DFT results

Crystal, Symmetry, System, experimental value, Functional, Result
Na2MoO4, Fd-3m, "+2% biaxial strain in the (001) plane, other dimensions held", -, r2SCAN, mean distance to the nearest neighbour 1.951 Å; shortest distance from Mo to its first shell of neighbours 1.777 Å; longest distance from Mo to its first shell of neighbours 1.777 Å
NbP, #109, +2.25% biaxial strain in the (001) plane, -, r2SCAN, "energy relative to the unstrained cell 17.71 meV/atom; mean in-plane stress, positive in tension 7.806 GPa"
AlAs, #205, -, "AlAs (F-43m): Knoop hardness 5 GPa, longitudinal speed of sound 5.7 km/s (approximate, derived from GaAs/AlAs superlattice line frequencies with elastic model, along growth axis, Raman folded acoustic phonons); AlAs (cubic, F-43m): Debye temperature 417 K (300 K)", GFN1-xTB (tight binding), Vickers hardness (empirical estimate) 5.366 GPa; longitudinal speed of sound in a polycrystal 5.121 km/s; transverse speed of sound in a polycrystal 2.854 km/s; elastic Debye temperature 352.1 K
ordered Sn₀.₅Ge₀.₅Se, #31, -, -, LDA, volume 23.7 Å³ per atom